First-principles data

rhombohedral Hf2ZrNb2N5 in R3m; BLYP; calculated bandgap: 0.0 eV
Al2PAs in R3m, at 4 GPa; LDA; direction-averaged hole mass m_h (harmonic mean): 0.288 m₀
B2 LuIr, +0.5% biaxial strain in the (001) plane; r2SCAN; D_calc: 16.23 g/cm3; average distance from each atom to its closest neighbor: 2.900 angstrom; shortest Ir nearest-neighbour distance: 2.900 angstrom; d_max from Ir to its first coordination shell: 2.900 angstrom; out-of-plane strain normal to (001): -0.399 %
monoclinic ScInN2 in C2/m, +0.8% biaxial strain in the (001) plane; PBE; lattice parameter a: 10.91 angstrom; b lattice parameter: 3.296 angstrom; lattice parameter c: 5.610 angstrom; D_calc: 6.271 g/cm3; average distance from each atom to its closest neighbor: 2.284 angstrom; shortest Sc nearest-neighbour distance: 2.268 angstrom
rhombohedral Li4AgCuBi2 in R3m; r²SCAN+SOC; average DOS within approximately ±0.2 eV of the Fermi level: 0.040 states/eV per atom
orthorhombic Fe2MnPt3Ni2 in Pmmm; PW91; average DOS within approximately ±0.2 eV of the Fermi level: 0.844 states/eV per atom; spin polarization ratio near the Fermi energy: -32.83 %; maximum local spin moment: 3.309 Bohr magnetons
paraelectric LiNbO3, +3% biaxial strain in the (0001) plane, other dimensions held; HSE06@PBE; calculated lowest direct bandgap: 4.527 eV [measured: unstrained LiNbO3 (R3c): smallest direct gap = 3.8 eV (single crystal, optical absorption)]
MoReS4, two-dimensional (2D) nanosheet, +1% biaxial strain in its plane; WC; E_vac − E_F: 4.5 eV
TaNb5C3N3 in Cm; SevenNet-0 (machine-learned potential); volume: 11 Å³ per atom
hexagonal Sc2FeO3S in P-6m2; PBEsol (remark: doubtful); average DOS within approximately ±0.2 eV of the Fermi level: 0.218 states/eV per atom; spin polarization ratio near the Fermi energy: -61.85 %
hexagonal RuMo in P-6m2; PBE; in-plane ρ_0 × λ (⊥ c): 5.327 10⁻¹⁶ Ω m²; ρλ product along [001]: 7.243 10⁻¹⁶ Ω m²
tetragonal CdHg4Se5 in I-4m2; PBE+D3(BJ); volume: 30 Å³ per atom
orthorhombic TiPtSi2 in Pmma; PBEsol; average DOS within approximately ±0.2 eV of the Fermi level: 0.521 states/eV per atom
tetragonal HfTaNb2N4 in P4/mmm; WC; average DOS within approximately ±0.2 eV of the Fermi level: 0.430 states/eV per atom
rhombohedral V4ZrN5 in R-3m; PET-OMat-S (machine-learned potential); lowest ω_opt(Γ) (< 0 if imaginary): 109.7 cm⁻¹
cubic LaAlO3 in Pm-3m; PBE; calculated lowest direct bandgap: 3.602 eV [measured: LaAlO3 (R-3c): band gap = 5.6 eV (single crystal, optical measurement)]
rutile TiO2 in P42/mnm, +3.6% biaxial strain in the (001) plane, other dimensions held; GFN1-xTB (tight binding); calculated lowest direct bandgap: 1.544 eV [measured: unstrained TiO2 (rutile, P42/mnm): smallest direct gap = 3.2 eV]
rock-salt RbCl in Fm-3m, at 0.5 GPa; MS2 (remark: without LO-TO splitting); highest-frequency Γ mode without LO–TO splitting: 124 cm⁻¹ [measured: RbCl (Fm-3m): highest zone-centre phonon = 118 cm⁻¹ (film, far-infrared transmission)]
tetragonal Cu2ZnSnSe4 in I-42m, +2.4% biaxial strain in the (001) plane; PBE; volume: 24 Å³ per atom [measured: unstrained Cu2ZnSnSe4 (I-42m): volume = 22.93 Å³/atom (diffraction)]
trigonal Hf4In2CN in P-3m1; PBEsol; volume: 17 Å³ per atom
trigonal LaLuAl2O6 in P-3m1; r2SCAN; direction-averaged hole mass m_h (harmonic mean): 1.775 m₀
monoclinic PbSn2O3 in P21/m; PBEsol; volume: 18 Å³ per atom
B2 TiCo in Pm-3m; WC; spin polarization ratio near the Fermi energy: 26.11 %
monoclinic LuScSi2O7 in C2/m, C2 order with 67% unlike pairs; r2SCAN (remark: doubtful: a label or description may not fit the structure that was computed); configurational energy relative to the ordered C2 structure containing 100% unlike pairs: 0.426 meV per atom
tetragonal MoPdGe in P4/nmm; PBE; volume: 16 Å³ per atom
tetragonal Sr2ZrNbO6 in P4/mmm, at 6 GPa; PBE; relative change in volume ΔV/V_0: -3.392 %
GeSi2O6 in C222, -0.5% uniaxial strain along [100]; MACE-MPA-0 (machine-learned potential); strain energy E_s: 0.145 meV per atom; uniaxial stress (+ tensile, − compressive): -0.628 GPa
tetragonal WRu in P4/mmm, on the lattice of NbRu; RPBE; average DOS within approximately ±0.2 eV of the Fermi level: 1.538 states/eV per atom; mean magnitude of the group velocity on the Fermi surface: 3.707 10⁵ m/s
orthorhombic Be2ZnCl6 in C222; r2SCAN; ΔE_f: -1.4 eV per atom
hexagonal InGaSeTe in P-6m2, +1% biaxial strain in the (0001) plane; PBE+D3(BJ); strain energy E_s: 1.205 meV per atom; average in-plane stress (tensile positive): 0.736 GPa
LiFeNbO4 in Imma, +1.5% shear strain between [100] and [010]; PBE; maximum local spin moment: 3.615 Bohr magnetons; strain energy E_s: 0.226 meV per atom; shear stress: 0.422 GPa
trigonal TaNb2WC2 in P3m1, P3m1 order with 10% unlike pairs; optB86b-vdW (remark: doubtful: it includes the strain energy of another functional's geometry); configurational energy relative to the ordered P3m1 structure containing 40% unlike pairs: 17.94 meV per atom